Computed values

* AlGaMgO4 in R3m, (11-20) surface, 6.3 Å film: PET-OMAD-S (machine-learned potential) surface energy per unit area 0.93 J m-2
* cubic SrTiO3, neutral vacancy on the O sublattice, 40 atoms per supercell: DFT-PBE (remark: doubtful) total magnetization of the cell 0.370 Bohr magnetons, maximum local spin moment 0.149 Bohr magnetons
* LiZn, (111) film, ~14 Å thick, outermost Zn replaced by Al: DFT-PBEsol mean nearest-neighbour (NN) spacing 2.591 Å, geometric thickness (center to center of the outermost atoms) 13.01 Å, shortest interatomic distance between a substituted site and the remainder of the film 2.625 Å
* FeCo2Ni in P4/mmm, Zn-for-Ni substitution, 25% Zn doping: DFT-PBE lattice constant a 3.556 Å, c-axis lattice parameter 3.547 Å, average nearest-neighbor distance at the 12-coordinate dopant site 2.534 Å, volume change per atom 1.248 %
* VTaC2 in P-6: DFT (LDA) mean atomic volume 10.5 Å³ per atom
* ordered W0.75Mo0.25Se2 in P-6m2, neutral Se-on-W antisite defect (site 2 of 2), 36 atoms per supercell: rev-vdW-DF2 average outward displacement of the defect's nearest neighbors 0.138 Å, largest displacement of a host atom 0.188 Å
* Ag2CuSn in P21/m, (0 1 0) surface, 4.5 Å thick film: PET-MAD-S 1.6 (machine-learned potential) surface energy per unit area 0.80 J m-2
* Li2TaVO6 in R3: DFT (LDA) mean atomic volume 9.6 Å³ per atom
* Mg2Bi3SbO12 in Cmm2: r²SCAN+D3(BJ) average electron effective mass 0.21 m_0
* orthorhombic GeSe: DFT (LDA) (remark: doubtful: it includes the strain energy of another functional's geometry) formation enthalpy -0.20 eV per atom; vs expt.: formation enthalpy -50.3 kJ/mol (298.15 K, fluorine combustion calorimetry)
* cattierite (CoS2), (0 0 1) surface, 5.4 Å thick film: DFT-PBE magnetization M 0.33 μB/atom
* TaWN2 in P3m1, (11-20) surface, 7.6 Å thick film: DFT-PBE work function Φ 3.72 eV
* Ti2MoCN2 in P-6m2, O-for-N substitution, 1-in-8 replacement: DFT-PBEsol substitution energy -1.16 eV
* SrSi2, (11-20) film, ~10 Å thick, outermost Sr replaced by Ca: DFT-PBEsol calculated bandgap 0.00 eV
* KTlO in C2/m: vdW-DF2 mean atomic volume 26.1 Å³ per atom; vs expt.: volume 23.41 Å³/atom (diffraction)
* SnSi2CGe2 in I-4m2, (1 0 0) surface, 5.5 Å thick film: DFT-PBEsol (remark: doubtful) electronic DOS in a window of about ±0.2 eV centered on the Fermi energy 0.493 states/eV per atom
* Cu4Al3 in R-3m, (11-20) surface, 5.4 Å thick film: RPBE work function Φ 3.94 eV
* W2SSe3 in Pmc21, sheet, 2 layers: DFT-r2SCAN (remark: doubtful) E_vac − E_CBM 4.16 eV
* MnFePt6 in Fm-3m: PET-OMat-S (machine-learned potential) (remark: not the ground state) formation enthalpy -0.29 eV per atom
* quartz-type GeO2, N-for-O substitution, 16.7% N doping: r²SCAN+D3(BJ) total magnetization of the cell 1 Bohr magnetons, maximum local spin moment 0.623 Bohr magnetons
* Bi2InSbTe6 in Cm: SevenNet-l3i5 (machine-learned potential) (remark: doubtful: it includes the strain energy of another functional's geometry) formation enthalpy -0.21 eV per atom
* NaLiPtH4 in I-4m2: SevenNet-0 (machine-learned potential) (remark: doubtful: it relaxed to a cell whose proportions differ from the given one's by over 8%) formation enthalpy -0.40 eV per atom
* ordered CdS0.5Se0.5 in P3m1, neutral vacancy on the Cd sublattice (site 3 of 6), 36 atoms per supercell: DFT-PBEsol average outward displacement of the defect's nearest neighbors -0.230 Å, largest displacement of a host atom 0.256 Å
* TaC, (001) film, ~11 Å thick, outermost Ta replaced by Hf: DFT-r2SCAN work function Φ 3.01 eV
* CaMgGe4O10 in P1: rigid-ion Morse (force field) bulk modulus B_0 140 GPa
* EuFe2As2 in I4/mmm: DFT-PBEsol magnetization M 1.37 μB/atom; vs expt.: EuFe2As2 (Fmmm): saturation moment per atom 1.4 μB (in a saturating field, along c, 2 K, SQUID magnetometry)
* GaS, Sn-for-Ga substitution in a sheet, 1-in-18 replacement: HSE03 (remark: doubtful) total magnetization of the cell 1 Bohr magnetons
* CoAg in P-6m2, (11-20) surface, 6.7 Å thick film: DFT-PBE (remark: doubtful) spin polarization around the Fermi energy -75.49 %
* ordered SnS1.75Se0.25 in Pm, neutral vacancy on the S sublattice (site 7 of 7), 24 atoms per supercell: r²SCAN+rVV10 calculated largest energy gap near the Fermi level 0.616 eV, calculated gap between the highest occupied and lowest unoccupied levels 0.616 eV
* ordered Si0.5Sn0.5 in P63mc, (11-20) surface, hydrogen-terminated film, 6.3 Å thick: PET-OMAD-S (machine-learned potential) surface formation energy with respect to the bulk and H2 molecules 0.300 J m-2
* BeZnO2 in I-42d, (1 1 0) surface, 7.6 Å thick film: DFT-PBE mean nearest-neighbour (NN) spacing 1.692 Å, film thickness measured between the outermost atomic centers 6.429 Å, shortest interatomic distance 1.537 Å
* AgSbS2 in C2/c: DFT-PBEsol formation enthalpy -0.19 eV per atom; vs expt.: AgSbS2 (phase not stated): formation enthalpy -103 kJ/mol (298 K, EMF)